Calculated properties

MgIr (Pm$\bar{3}$m, cubic); r2SCAN+rVV10; volume: 15 Å³/atom
KSc12S16 (R-3m); r2SCAN+rVV10; volume: 22 Å³/atom
Pd2AgH (Cmcm); r2SCAN; volume: 12 Å³/atom
RbSrBiF$_{6}$ (Cm, monoclinic); r2SCAN+U; volume: 17 Å³/atom
SnTe2 (Pnnm); r2SCAN+rVV10; volume: 35 Å³/atom
RbLa$_{3}$Hf$_{4}$Sb$_{2}$Te$_{2}$O$_{24}$ (P1, triclinic); r2SCAN; volume: 14 Å³/atom
magnesium zirconate (R$\bar{3}$, rhombohedral); r2SCAN; volume: 12 Å³/atom
Y$_{2}$C$_{2}$Te (Cmcm, orthorhombic); r2SCAN+rVV10; volume: 20 Å³/atom
Ba$_{2}$PdO$_{2}$N (Immm, orthorhombic); r2SCAN; volume: 18 Å³/atom
RbSr$_{3}$N$_{8}$ (P4/nmm, tetragonal); r2SCAN+rVV10; volume: 16 Å³/atom
SnNbS$_{2}$ (P6$_{3}$/mmc, hexagonal); r2SCAN+rVV10; volume: 21 Å³/atom [observed: volume = 20.78 Å³/atom (diffraction)]
Ba$_{2}$Sr$_{2}$Ni$_{8}$CrV$_{7}$O$_{32}$ (P1, triclinic); r2SCAN+U; volume: 12 Å³/atom
NiPb$_{2}$ (I4/mcm, tetragonal); r2SCAN; volume: 22 Å³/atom
Sr$_{3}$SbBO$_{3}$ (P6$_{3}$/mmc, hexagonal); r2SCAN; volume: 21 Å³/atom
Sc$_{3}$Ag$_{2}$Zn$_{2}$ (Immm, orthorhombic); r2SCAN; volume: 19 Å³/atom
SnV11S16 (P2/m); r2SCAN; volume: 17 Å³/atom